Simulation summary

When WMo3N4 (tungsten molybdenum nitride) (space group P-6m2) is calculated with MACE-MPA-0 (machine-learned potential), the volume is 10 Å³/atom.

We ran PBEsol on La3FeAl2O9 (lanthanum iron aluminum oxide) (space group P4/mmm) and found that its volume is 11 Å³/atom.

When TiV2NbO8 (titanium vanadium niobium oxide) (space group Pm) is calculated with PBE, the volume is 17 Å³/atom.

In experiments on GaP (F-43m), the volume is 20.24 Å³/atom (diffraction). We ran PBE+D3(BJ) on hexagonal GaP and found that its volume is 21 Å³/atom.

When W3Re intermetallic (space group Pm-3n) is calculated with MACE-MPA-0 (machine-learned potential), the volume is 16 Å³/atom.

Experiment gives unstrained HgSe (F-43m) a volume of 28.07 Å³/atom (diffraction). We ran Stillinger-Weber (force field) on zinc-blende HgSe ((111) plane strained biaxially by -1.2%) and found that its volume is 28 Å³/atom.

We ran LDA on Pd2NiZn intermetallic (space group Pmm2) and found that its volume is 13 Å³/atom.

When wurtzite-derived MgGeN2 is calculated with vdW-DF-cx, the volume is 12 Å³/atom.

We ran r2SCAN+SOC on Sn3CGe2 (space group P3m1) and found that its volume is 24 Å³/atom.

Measurements on W (Pm-3n) find a volume of 16.42 Å³/atom (diffraction). When A15 W is calculated with PBEsol, the volume is 16 Å³/atom.

We ran PBE on PrPdInO4 (space group I4mm) and found that its volume is 13 Å³/atom.

We ran PBEsol+D3 on Sb4SeTe5 (space group Cm) (at 3 GPa) and found that its volume is 28 Å³/atom.